Calculated properties

According to r2SCAN, orthorhombic YHf3N (Pmn21) has an atomic volume of 20.1 Å³/atom. At the r2SCAN level, La6As5Se (C2/m) shows an atomic volume of 29.6 Å³/atom. According to r2SCAN, tetragonal La2NiO4 (I4/mmm) has an atomic volume of 13.4 Å³/atom. As measured, it has a volume of 13.61 Å³/atom (diffraction). At the HSE06 level, orthorhombic CaTi2O5 (Pmmn) shows an atomic volume of 13.0 Å³/atom.